DFT results

[PET-OMat-S (machine-learned potential)] AlRu2Sc2 (Immm), (001) plane strained biaxially by +1.6%, remaining dimensions unchanged (remark: without LO-TO splitting): highest-frequency Γ mode without LO–TO splitting = 346 cm⁻¹
[PBEsol] PbSn3Cs4Sb4 (P3m1), -1.6% biaxial strain parallel to (10-10) (remark: without LO-TO splitting): highest-frequency Γ mode without LO–TO splitting = 159 cm⁻¹
[PBEsol] W2Cr3Mo (Amm2) (remark: without LO-TO splitting): highest-frequency Γ mode without LO–TO splitting = 318 cm⁻¹
[PBEsol] YNaSeTe (I212121), (001) plane strained biaxially by +1.6%, remaining dimensions unchanged (remark: doubtful: it relaxed to a cell whose proportions differ from the given one's by over 8%; without LO-TO splitting): highest-frequency Γ mode without LO–TO splitting = 222 cm⁻¹
[PBEsol] β-beryllium nitride, (0001) plane strained biaxially by +2.4%, remaining dimensions unchanged (remark: without LO-TO splitting): highest-frequency Γ mode without LO–TO splitting = 1100 cm⁻¹
[PET-MAD-S 1.6+D3(BJ) (machine-learned potential)] Ga9NAs8 (P31m), +0.8% biaxial strain parallel to (10-10) (remark: without LO-TO splitting): highest-frequency Γ mode without LO–TO splitting = 466 cm⁻¹
[PET-OMAD-S+D3(BJ) (machine-learned potential)] Sc2SSe2 (R-3m) (remark: without LO-TO splitting): highest-frequency Γ mode without LO–TO splitting = 330 cm⁻¹
[PBEsol] OsLaNaH6 (F-43m) (remark: without LO-TO splitting): highest-frequency Γ mode without LO–TO splitting = 1915 cm⁻¹
[PET-OMat-S (machine-learned potential)] Li6S2Se (I4/mmm) (remark: without LO-TO splitting): highest-frequency Γ mode without LO–TO splitting = 467 cm⁻¹
[PBEsol] CsCl-type ruthenium aluminide, -1.5% biaxial strain parallel to (110) (remark: without LO-TO splitting): highest-frequency Γ mode without LO–TO splitting = 353 cm⁻¹
[WC] KIF2 (P63/mmc), +1.5% biaxial strain parallel to (10-10) (remark: without LO-TO splitting): highest-frequency Γ mode without LO–TO splitting = 464 cm⁻¹
[HSE12] hexagonal diamond silicon, +0.5% uniaxial deformation along [0001] (remark: without LO-TO splitting): highest-frequency Γ mode without LO–TO splitting = 530 cm⁻¹ [experiment: unstrained Si (4-layer polytype, P63/mmc): highest zone-centre phonon 516 cm⁻¹ (powder, Raman at room temperature)]
[r2SCAN+D3(BJ)] Sb4S5 (P21), pressure: 1 GPa (remark: without LO-TO splitting): highest-frequency Γ mode without LO–TO splitting = 357 cm⁻¹
[PET-OMAD-S (machine-learned potential)] Sr2RuGa (R3m), at 1.5 GPa (remark: without LO-TO splitting): highest-frequency Γ mode without LO–TO splitting = 265 cm⁻¹
[PET-OMAD-S (machine-learned potential)] Sc2Te (I4/mmm) (remark: without LO-TO splitting): highest-frequency Γ mode without LO–TO splitting = 282 cm⁻¹
[LDA] AlInSc2N4 (Cmmm) (remark: without LO-TO splitting): highest-frequency Γ mode without LO–TO splitting = 673 cm⁻¹
[r2SCAN] CdS (R3m) (remark: without LO-TO splitting): highest-frequency Γ mode without LO–TO splitting = 296 cm⁻¹ [experiment: CdS (F-43m): highest zone-centre phonon 246 cm⁻¹ (film, 4.1 nm, 100 K, in situ resonant Raman)]
[PET-OMat-S (machine-learned potential)] AlNb2Ru3 (P4/mmm) (remark: without LO-TO splitting): highest-frequency Γ mode without LO–TO splitting = 344 cm⁻¹
[PBEsol] wurtzite-derived zinc silicon nitride, [001]–[100] shear strain: +5.4% (remark: without LO-TO splitting): highest-frequency Γ mode without LO–TO splitting = 924 cm⁻¹
[PBEsol] LuSrBaAsO6 (F-43m) (remark: without LO-TO splitting): highest-frequency Γ mode without LO–TO splitting = 759 cm⁻¹
[LDA] CaBaAs2 (P-6m2) (remark: without LO-TO splitting): highest-frequency Γ mode without LO–TO splitting = 229 cm⁻¹
[PBEsol] HgCdMgTe3 (Cm) (remark: without LO-TO splitting): highest-frequency Γ mode without LO–TO splitting = 247 cm⁻¹
[PBEsol] ScYCTe (P-6m2) (remark: without LO-TO splitting): highest-frequency Γ mode without LO–TO splitting = 467 cm⁻¹
[PBEsol] Cs2SrSnTe4 (I-42m), on the lattice of Rb2SrSnTe4 (remark: without LO-TO splitting): highest-frequency Γ mode without LO–TO splitting = 176 cm⁻¹
[PET-OMat-S (machine-learned potential)] Sn2Si2Ge (R3m), -2.4% uniaxial strain along [0001], other dimensions held (remark: without LO-TO splitting): highest-frequency Γ mode without LO–TO splitting = 385 cm⁻¹
[LDA] CuNiTe (F-43m), -2% biaxial strain parallel to (001) (remark: without LO-TO splitting): highest-frequency Γ mode without LO–TO splitting = 236 cm⁻¹
[PBEsol] Re8Mo (I4/mmm) (remark: without LO-TO splitting): highest-frequency Γ mode without LO–TO splitting = 211 cm⁻¹
[r2SCAN] IrNbTaTi (F-43m), (001) plane strained biaxially by -1.5%, remaining dimensions unchanged (remark: without LO-TO splitting): highest-frequency Γ mode without LO–TO splitting = 271 cm⁻¹
[PBEsol] AlSnMn (P42/mmc), constrained to the MnGaAl lattice (remark: without LO-TO splitting): highest-frequency Γ mode without LO–TO splitting = 422 cm⁻¹
[PBEsol] La2C2N4ClF (Pm) (remark: without LO-TO splitting): highest-frequency Γ mode without LO–TO splitting = 2059 cm⁻¹
[PET-OMAD-S (machine-learned potential)] WMoRu4Ag2 (Amm2) (remark: without LO-TO splitting): highest-frequency Γ mode without LO–TO splitting = 239 cm⁻¹
[PET-MAD-S 1.6 (machine-learned potential)] Cu2HgGeTe2SSe (Cm), +2.4% uniaxial strain along [001], other dimensions held (remark: without LO-TO splitting): highest-frequency Γ mode without LO–TO splitting = 284 cm⁻¹